First-principles data

compound & space group & system & theory & result & observed \\
\hline
C8H4N2 & P21/c & - & DD-RSH-CAM & calculated smallest direct gap 5.970 eV & - \\
Li2SnF6 & P312 & - & r²SCAN & calculated smallest direct gap 6.180 eV & - \\
CaMg5As4 & P-3m1 & +2% biaxial strain in the (0001) plane & HSEsol & calculated smallest direct gap 1.593 eV & - \\
BaCuPS4 & I-4 & - & r²SCAN & calculated smallest direct gap 2.429 eV & - \\
lanthanum yttrium oxide (LaYO3) & P-6m2 & biaxially strained by +1.6% in the (0001) plane & RS-DDH & calculated smallest direct gap 4.416 eV & - \\
Ga2Zn2O5 & P-3m1 & - & HSE & calculated smallest direct gap 3.410 eV & - \\
C2As2F12N2Te4 & P21/c & at 4 GPa & LDA & calculated smallest direct gap 1.342 eV & - \\
Y4Hf3Ge3O18 & Cm & - & vdW-DF3-opt1 & calculated smallest direct gap 3.824 eV & - \\
PdSe2 & C2/c & - & HSE06+D3(BJ) & calculated smallest direct gap 0.641 eV; shear modulus (Hill average) 40.10 GPa; Young's modulus (Hill average) 100.4 GPa; energy relative to the octahedral (1T) structure -58.48 meV/atom; Poisson's ratio (Hill average) 0.253; longitudinal speed of sound in a polycrystal 4.027 km/s & - \\
tungsten oxytetrabromide (WOBr4) & I4 & biaxially strained by -1.5% in the (001) plane & rev-vdW-DF2 & calculated smallest direct gap 0.947 eV & - \\
Mg2Si2SbPAs2 & C2 & on the lattice of Cd2Si2SbPAs2 & AM05 & calculated smallest direct gap 1.030 eV & - \\
Be3Zn3Se5Te & P3m1 & - & HSE & calculated smallest direct gap 1.836 eV & - \\
Sr4Li3AgTe4F4 & I-42m & - & CAM-B3LYP & calculated smallest direct gap 6.156 eV & - \\
HfSi5N8 & I-4 & - & GW (G0W0 from r2SCAN) & calculated smallest direct gap 4.951 eV & - \\
ordered Mg2Zn0.5Hg0.5As2 & P3m1 & -4.5% axial strain along [0001] at fixed cross-section & HSE & calculated smallest direct gap 0.917 eV; median energy of the optical transitions 4.162 eV; energy relative to the unstrained cell 15.13 meV/atom; uniaxial stress, positive in tension -5.315 GPa & - \\
BaSr2Ti3O9 & P4/mmm & biaxially strained by +1% in the (100) plane & HSE & calculated smallest direct gap 3.402 eV & - \\
pyrite-type GeN2 & - & uniaxial strain ε = -3% along [111] & GW (G0W0 from r2SCAN) & calculated smallest direct gap 4.909 eV; median energy of the optical transitions 10.49 eV & - \\
C20H8S2 & P21/c & - & r2SCAN+rVV10 & calculated smallest direct gap 2.204 eV & - \\
YAl2GaN4 & Cmmm & on the lattice of ScAl2GaN4 & GGA-PBEsol & calculated smallest direct gap 2.207 eV & - \\
ordered Cd0.25Zn0.75Se0.75Te0.25 & R3m & - & r²SCAN & calculated smallest direct gap 1.031 eV & - \\
SrMg3PbN4 & Cm & +3% axial strain along [001] at fixed cross-section & LDA & calculated smallest direct gap 0.318 eV & - \\
InGaS3 & Cmc21 & uniaxial strain ε = -1% along [001] & r2SCAN+D3(BJ) & calculated smallest direct gap 2.504 eV & unstrained InGaS3 (P61): band gap 2.73 eV (imaging spectroscopic ellipsometry) \\
Sc6AsN5 & P31m & - & HSE & calculated smallest direct gap 2.750 eV & - \\
Ca2SiSe4 & P21/m & constrained to the Ca2SiS4 lattice & TM & calculated smallest direct gap 1.991 eV & - \\